DFT results

MgSc₂GeO₆ (P2₁/c, No. 14), at 10 GPa | DFT-r2SCAN (remark: without LO-TO splitting) | highest optical phonon frequency at Γ 750 cm^-1
Zn4GeSiO8 (I-4) | rigid-ion Morse (force field) (remark: without LO-TO splitting) | highest optical phonon frequency at Γ 897 cm^-1
VFeSb (F4̄3m, No. 216) | DFT-r2SCAN (remark: without LO-TO splitting) | highest optical phonon frequency at Γ 280 cm^-1
ordered Mg₀.₅Zn₀.₅O (Cmmm, No. 65), started as Cmmm (form 1) | DFT (LDA) (remark: without LO-TO splitting) | highest optical phonon frequency at Γ 615 cm^-1
D022 niobium trialuminide (I4/mmm, No. 139), +2.25% shear strain between [110] and [001] | DFT-PBEsol (remark: without LO-TO splitting) | highest optical phonon frequency at Γ 360 cm^-1
Y2PtZn (P4/mmm) | BLYP (remark: without LO-TO splitting) | highest optical phonon frequency at Γ 181 cm^-1
CdI2-type silicon(IV) sulfide | PBE+D3(BJ) (remark: without LO-TO splitting) | highest optical phonon frequency at Γ 571 cm^-1 [experiment: SiS2 (bulk chain structure of edge-sharing tetrahedra, Ibam): highest zone-centre phonon 630 cm⁻¹ (Raman)]
SrGaGeH (P3m1, No. 156) | DFT-PBE (remark: without LO-TO splitting) | highest optical phonon frequency at Γ 1093 cm^-1
MgCdPI (P3m1, No. 156), +1% biaxial strain in the (0001) plane, other dimensions held | PET-OMAD-S+D3(BJ) (machine-learned potential) (remark: without LO-TO splitting) | highest optical phonon frequency at Γ 398 cm^-1
PtPdNi2Ge4 (Pm) | PET-OMat-S (machine-learned potential) (remark: without LO-TO splitting) | highest optical phonon frequency at Γ 259 cm^-1
BeCo (Pm3̄m, No. 221) | DFT-PBE (remark: without LO-TO splitting) | highest optical phonon frequency at Γ 525 cm^-1
RuNi₃Si₈ (Cmmm, No. 65) | GFN1-xTB (tight binding) (remark: without LO-TO splitting) | highest optical phonon frequency at Γ 302 cm^-1
ZrNbCN (P3m1, No. 156) | PET-OMat-S (machine-learned potential) (remark: without LO-TO splitting) | highest optical phonon frequency at Γ 684 cm^-1
copper aluminum dioxide (P6₃/mmc, No. 194), on the lattice of CuGaO2 | DFT-PBEsol (remark: without LO-TO splitting) | highest optical phonon frequency at Γ 756 cm^-1 [experiment: unstrained CuAlO2 (rhombohedral delafossite, R-3m): highest zone-centre phonon 767.2 cm⁻¹ (Raman spectroscopy)]
InGaAlSb3 (P3m1) | DFT-PBE (remark: without LO-TO splitting) | highest optical phonon frequency at Γ 304 cm^-1
manganese monoselenide (P6₃/mmc, No. 194) | DFT-PBEsol (remark: without LO-TO splitting) | highest optical phonon frequency at Γ 194 cm^-1